Computed values

compound	symmetry	system	functional	remark	result	experiment
double perovskite Ba2MnWO6	-	-	LDA+U	not the ground state; without LO-TO splitting	highest zone-center phonon 835 cm⁻¹	highest zone-centre phonon 810 cm⁻¹ (powder, Raman)
FePdPt2Ni4	#115	external pressure of 6 GPa	EAM (force field)	-	volume 11.9 Å³ per atom	-
SnSe	-	2D slab, +1.5% in-plane biaxial strain	DFT (PBEsol)	-	mean distance to the nearest neighbour 2.683 Å; height between the outermost atoms 2.695 Å; shortest distance from Se to its first shell of neighbours 2.683 Å; longest distance from Se to its first shell of neighbours 3.169 Å	-
ordered In0.2Ga0.8P0.8Sb0.2	#160	-	TASK	-	hole mass (harmonic mean over directions) 0.207 m_e	-
GaB2N2As	#42	in the unit cell of AlB2N2As	r²SCAN+rVV10	-	mean distance to the nearest neighbour 1.613 Å; mean distance from the Ga site to its 2 nearest neighbours 1.937 Å	-
Np	#129	(001) biaxial strain, ε = +2.4%	SevenNet-l3i5 (machine-learned potential)	without LO-TO splitting	highest zone-center phonon 125 cm⁻¹	-
NbAg3	Fm-3m	-	DFT (r2SCAN)	-	volume 17.3 Å³ per atom	-
TlPbI2Br	#47	-	DFT (LDA)	-	electron effective mass 0.59 electron masses	-
MgZr2Pt9	#123	in the unit cell of MgTi2Pt9	DFT (r2SCAN)	-	calculated band gap 0.00 eV	-
KIn2TiCl6	R3	-2% uniaxial strain along [1-100]	DFT (PBEsol)	-	lattice constant c 18.06 Å; density 3.056 g/cm³; mean distance to the nearest neighbour 2.590 Å; shortest distance from In to its first shell of neighbours 3.031 Å; longest distance from In to its first shell of neighbours 3.339 Å	-
K2MgCl2I2	#139	external pressure of 0.5 GPa	DFT (PBEsol)	-	volume 30.4 Å³ per atom	-
CeP5	#11	-	DFT (PBEsol)	-	density of states within about 0.4 eV of the Fermi level 1.453 states/eV per atom; largest spin moment on one atom 0.002 μB	-
SnTe	#62	-	r²SCAN-L	-	calculated band gap 0.37 eV	SnTe (rock salt): band gap 0.18 eV (300 K, direct)
güggenite (MgCu2O3)	-	strained +4.5% in shear between [100] and [001]	DFT (PBEsol)	-	density of states within about 0.4 eV of the Fermi level 0.359 states/eV per atom; energy relative to the unstrained cell 3.345 meV/atom; shear stress 2.397 GPa	-
YPd2Sn2	#139	-	r²SCAN+SOC	-	density of states within about 0.2 eV of the Fermi level 0.487 states/eV per atom	-
Pb2Hf2ZrO8	#12	external pressure of 15 GPa	DFT (r2SCAN)	-	hole mass (harmonic mean over directions) 0.754 m_e; median energy of the optical transitions 7.910 eV	-